Calculated properties

Ag2 Cd1 Ge1 S3 Te1 (space group Cm, monoclinic) / hybrid DFT (HSE06) / volume: 25.2 Å³ per atom
C4H12Cl2PtS2 (space group P21/c, monoclinic), at p = 0.5 GPa / rVV10 / volume: 11.1 Å³ per atom
lead metavanadate (space group P-31m, trigonal) / MACE-MPA-0 (machine-learned potential) / volume: 13.3 Å³ per atom
Ni-Cu-Al compound NiCu4Al2 (space group I4mm, tetragonal) / DFT-PBEsol / volume: 12.2 Å³ per atom
minium (lead(II,IV) oxide), (100) plane strained biaxially by +1% / DFT-PBEsol / volume: 18.6 Å³ per atom [lab value: unstrained Pb3O4 (P42/mbc): volume 18.20 Å³/atom (293 K, diffraction)]
P1 Sb3 Ti1 (space group Pm, monoclinic) / DFT (LDA) / volume: 22.7 Å³ per atom
Cr-Ru-Ir-Ga compound CrRuIrGa (space group R3m, rhombohedral), +2% uniaxial strain parallel to [1-100] / DFT (r2SCAN) / volume: 13.6 Å³ per atom
La3NbO7 (space group Cmcm) / DFT (r2SCAN) / volume: 14.9 Å³ per atom [lab value: volume 15.01 Å³/atom (diffraction)]
scandium copper germanide (Sc2Cu6Ge) (space group C2/m, monoclinic), +1.5% uniaxial strain parallel to [100] / DFT (r2SCAN) / volume: 14.4 Å³ per atom
Ta-Co-Cu-Al compound TaCoCu2Al4 (space group P4/mmm, tetragonal) / DFT (LDA) / volume: 13.2 Å³ per atom
iridium rhodium silicide (IrRhSi2) (space group P21/m, monoclinic), (010) plane strained biaxially by +0.5% / DFT (r2SCAN) / volume: 13.9 Å³ per atom
RbAg2TlSe2 (space group C2/m) / DFT (r2SCAN) / volume: 28.0 Å³ per atom